DFT results

MACE-MPA-0 (machine-learned potential) predicts that ScIn3O6 in R3 has a bulk modulus B0 of 156 GPa.

In experiments on GaSb (zincblende, F-43m), the bulk modulus is 57 GPa. MACE-MPA-0 (machine-learned potential) gives wurtzite gallium antimonide in P6_3mc, No. 186 a bulk modulus B0 of 50 GPa.

r2SCAN gives ordered Sn0.5Ge0.5O2 in P-42_1m, No. 113 a bulk modulus B0 of 224 GPa.

PET-OMat-S (machine-learned potential) gives Zn3Se2 in P4mm, No. 99 a bulk modulus B0 of 8 GPa.

PBE predicts that BiInN2 in R-3m, No. 166 has a bulk modulus B0 of 137 GPa.

PET-OMAD-S (machine-learned potential) predicts that Si2Ge2C in Cm has a bulk modulus B0 of 108 GPa.

PET-OMAD-S (machine-learned potential) predicts that ordered In0.75Ga0.25Sb in P-43m, No. 215 has a bulk modulus B0 of 42 GPa.

LDA gives Mg3ZnO4 in Pm-3m a bulk modulus B0 of 181 GPa.

Measurements on NbN (Fm-3m) find a bulk modulus of 292 GPa (single crystal, from measured single-crystal elastic constants). PBEsol gives NbN in Fm-3m a bulk modulus B0 of 338 GPa.

Measurements on CoAl (Pm-3m) find a bulk modulus of 162 GPa (CsCl type). MACE-MPA-0 (machine-learned potential) predicts that B2 CoAl in Pm-3m has a bulk modulus B0 of 190 GPa.

PBEsol predicts that PbBiO3 in Pm-3m has a bulk modulus B0 of 125 GPa.

Experimentally, unstrained ZrN (cubic rocksalt, Fm-3m) has a bulk modulus of 249 GPa. PBEsol predicts that zirconium nitride (ZrN) in Fm-3m, No. 225 (at the lattice parameters of TiN) has a bulk modulus B0 of 669 GPa.

SevenNet-l3i5 (machine-learned potential) gives CdHgZnS3 in Imm2 a bulk modulus B0 of 56 GPa.

Measurements on HgSe (F-43m) find a bulk modulus of 50 GPa. LDA gives zinc-blende mercury selenide in F-43m, No. 216 a bulk modulus B0 of 57 GPa.

PBE predicts that CSi3 in R3m has a bulk modulus B0 of 95 GPa.

MACE-MPA-0 (machine-learned potential) gives ordered Cd3Sb1.5As0.5 in R-3m, No. 166 a bulk modulus B0 of 34 GPa.

SevenNet-0 (machine-learned potential) predicts that Zn3S2Te in P3m1, No. 156 has a bulk modulus B0 of 61 GPa.

Experimentally, NiSi (P213) has a bulk modulus of 161 GPa (powder, diamond anvil cell XRD at room temperature). PBE gives B20 NiSi in P213 a bulk modulus B0 of 180 GPa.

MACE-MPA-0 (machine-learned potential) gives Ga4AlBAs6 in Cm, No. 8 a bulk modulus B0 of 69 GPa.

Experiment gives Li (Im-3m) a bulk modulus of 11.1 GPa (293 K). PBEsol predicts that face-centered cubic lithium metal has a bulk modulus B0 of 14 GPa.

In the lab, ScN (Fm-3m) shows a bulk modulus of 221 GPa (powder, synchrotron XRD in a diamond anvil cell to 53.9 GPa). PBE gives scandium nitride (ScN) in F-43m, No. 216 (at the lattice parameters of InN) a bulk modulus B0 of 92 GPa.

MACE-MPA-0 (machine-learned potential) predicts that In2AlNAs2 in P3m1, No. 156 has a bulk modulus B0 of 72 GPa.

PET-MAD-S 1.6+D3(BJ) (machine-learned potential) predicts that Ga2AlSb3 in I-4m2, No. 119 has a bulk modulus B0 of 52 GPa.

GFN1-xTB (tight binding) predicts that InGaAlP3 in Imm2, No. 44 has a bulk modulus B0 of 72 GPa.